How well do first-principles methods describe C16H23N3O6 (P1)?

### Volume
| source | value | notes |
|---|---|---|
| r2SCAN+rVV10 | 8.38 Å³/atom | calculated |
| expt. | 8.83 Å³/atom | 120 K, diffraction |